DFT results

| formula | symmetry | case | theory | remark | result | observed |
|---|---|---|---|---|---|---|
| BaOs4Sb12 | Im-3 | (310) surface | r2SCAN meta-GGA | - | surface energy per unit area 1.00 J/m2 | - |
| La2BeO4 | Pnma, no. 62 | - | r2SCAN meta-GGA | - | total magnetic moment per atom 0.00 μ_B/atom | - |
| lead uranate | Pbcm, no. 57 | - | HSE06 hybrid DFT | - | theoretical direct gap E_g^dir 3.17 eV | - |
| Cs2NaBiCl6 | Fm-3m | (331) surface | r2SCAN+rVV10 | perhaps lowered by a distortion | surface energy per unit area 0.32 J/m2 | - |
| orthorhombic perovskite potassium metaniobate | - | - | r2SCAN meta-GGA | - | atomic volume 13.0 A^3/atom | volume = 12.94 Å³/atom (diffraction) |
| Ca2AlNbO6 | P21/c | - | r2SCAN meta-GGA | - | ρ 4.45 g/cc; E_hull (compound itself excluded from the hull) -25 meV atom⁻¹; energy of cohesion 6.40 eV atom⁻¹ | - |
| MgPd6Ga | Cmmm | - | r2SCAN meta-GGA | - | mean imaginary relative permittivity ε″ due to interband transitions in the 800–2500 nm range 39.7; volume-normalized absorption cross-section of a small spherical particle in water, averaged over λ = 700–1350 nm 5.1 μm² per μm³; volume-normalized absorption cross-section of a small spherical particle in water, averaged over λ = 400–700 nm 18.5 μm² per μm³ | - |
| hexagonal bismuth orthophosphate | P3121, no. 152 | - | r2SCAN+rVV10 | - | shear modulus G 45 GPa; elastic modulus (E) 112 GPa | - |